First-principles data

Compound	Symmetry	Case	Method	Remark	Result	expt.
MgZn5O6	C2, monoclinic	(100) surface plane, 9.7 Å thick	PBE+D3(BJ)	-	E_vac − E_CBM 4.6 eV	-
Ga2NAs	P3m1	(11-20) surface, 3.6 Å film	DFT (PBEsol)	-	mean nearest-neighbour distance 1.979 Å; slab thickness between the outermost nuclei 2.891 Å; shortest nearest-neighbor distance 1.839 Å	-
LiTi3S6	P-3m1, trigonal	Hf replacing Ti (site 2 of 2), 1/9 substitution	PET-OMat-S (machine-learned potential)	doubtful: it includes the strain energy of another functional's geometry	substitution energy -0.8 eV	-
PdCoO2 delafossite	-	-	DFT (PBEsol)	-	volume 10 Å³ per atom	-
ScYO3	R3c, rhombohedral	-	DFT-LDA	-	volume 12 Å³ per atom	-
SnPtS2Se2	P2/m, monoclinic	nanosheet, thickness of 2 layers	vdW-DF	-	E_vac − E_CBM 4.9 eV	-
ordered W0.5Mo0.5O3	Pm, monoclinic	nanosheet, thickness of 2 layers	DFT-LDA	doubtful	ionisation energy 8.0 eV	-
Pt2Al3	P-3m1, trigonal	neutral vacancy on the Al sublattice (6-fold site), supercell size: 30 atoms, chemical potential limit: Al-rich	DFT (PBE)	-	formation enthalpy 2.1 eV	-
TaGa2Al	I-4m2, tetragonal	(100) surface plane, 7.6 Å thick	r2SCAN meta-GGA	-	mean density of states in a window of roughly ±0.2 eV centred on E_F 0.436 states/eV per atom	-
Si2CGe	Pmm2, orthorhombic	-	r2SCAN meta-GGA	-	mean density of states in a window of roughly ±0.4 eV centred on E_F 0.090 states/eV per atom	-
TiSnSi2O8	P3m1	-	r2SCAN meta-GGA	-	E_f -2.6 eV per atom	-
ordered TaAs0.5P0.5	-	(11-20) slab, ca. 10 Å thick, outermost arsenic exchanged for silicon	DFT (PBEsol)	-	work function 4.3 eV	-
Hg3S2Se	Cm	-	r2SCAN+SOC	doubtful: it includes the strain energy of another functional's geometry	E_f -0.3 eV per atom	-
CaF2	-	(010) film, about 8 Å thick, with Br for the outermost F	r2SCAN+D3(BJ)	-	E_vac − E_CBM 3.4 eV	-
ordered W0.5Mo0.5SeTe	Cm, monoclinic	-	GLLB-SC	-	computed direct gap E_g,dir 1.365 eV	-
ordered Ge0.75Si0.25	P6_3mc, hexagonal	(10-10) surface plane, H-terminated 13.6 Å slab	PBE+D3(BJ)	-	ionisation energy 4.3 eV	-
ordered AlP0.8As0.2	Imm2, orthorhombic	-	r2SCAN meta-GGA	doubtful	CBM effective mass 0.32 m₀	-
TaWMo	P3m1, trigonal	(11-20) surface plane, 4.5 Å thick	MACE-MPA-0 (machine-learned potential)	-	surface energy per unit area 2.8 J m-2	-
Ag	Fm-3m	-	r2SCAN meta-GGA	-	isotropic Poisson ratio (VRH) 0.367; longitudinal wave velocity of the polycrystalline aggregate 3.729 km/s; polycrystalline shear wave velocity 1.708 km/s; Debye temperature Θ_D from the average sound velocity 221.8 K	Poisson's ratio = 0.37 (polycrystal, 295 K), longitudinal speed of sound = 3.65 km/s (polycrystal, 295 K), transverse speed of sound = 1.61 km/s (polycrystal, 295 K), Debye temperature = 215 K (fcc, 298 K)
Ga2S3	Imm2	(100) surface, 5.4 Å film	PBEsol+D3	doubtful: it includes the strain energy of another functional's geometry	surface energy per unit area 0.7 J m-2	-
AgTaO3 (silver tantalate)	R-3c, rhombohedral	(11-20) surface plane, 8.2 Å thick	PBE0@PBE	-	computed band gap E_g 4.3 eV	-
ordered TiGe0.5Si1.5	C2, monoclinic	-	SevenNet-0 (machine-learned potential)	-	E_f -0.5 eV per atom	-
ordered Hf0.25Zr0.75S3	-	nanosheet	DFT (PBEsol)	-	mean nearest-neighbour distance 2.334 Å; distance between the outermost atomic planes 5.855 Å; unit cell dimension a 7.187 Å; length of lattice vector b 10.14 Å; average distance d_avg from Zr to the 8 nearest atoms 2.618 Å; average distance d_avg from Hf to the 8 nearest atoms 2.601 Å	-
Cd3Zn5S8	Pm	-	PBE+D3(BJ)	-	m_h* (harmonic average over directions) 0.458 m₀	-
FeNi3B4	Pm	neutral O interstitial, 32-atom cell, from the pure elements	DFT (PBEsol)	-	formation enthalpy 2.2 eV	-
Pt6TiSi2	P3	Zn substituting for Si (site 1 of 2), 1 in 6	DFT (PBEsol)	-	substitution energy 0.4 eV	-
CaSn3S4	Pm-3m, cubic	-	HSE03	-	computed band gap E_g 0.0 eV	-
TiMoGe2Si2	C2	(100) surface, 6.3 Å film	vdW-DF-cx	doubtful: it includes the strain energy of another functional's geometry	surface energy per unit area 1.9 J m-2	-
NiAl2	Immm, orthorhombic	(001) surface plane, 4.0 Å thick	DFT (PBEsol)	-	work function 4.2 eV	-
ordered Hf0.75Ti0.25O2	I-42m, tetragonal	neutral interstitial H, periodic cell with 24 atoms	PBE+U	-	net spin magnetization integrated over the cell 1 Bohr magnetons; largest local spin magnetic moment μ_spin 0.721 Bohr magnetons	-
RbLiS	P4/nmm, tetragonal	(100) surface plane, 13.1 Å thick	HSE06@PBE	-	computed direct gap E_g,dir 3.277 eV	-
ordered Cd0.5Hg0.25Zn0.25S	P3m1, trigonal	neutral vacancy on the S sublattice (next to 1 Cd and 3 Hg), periodic cell with 32 atoms	HSE06@PBE	-	computed largest spacing between adjacent energy levels near the Fermi level 1.684 eV; computed occupied-unoccupied gap 1.684 eV	-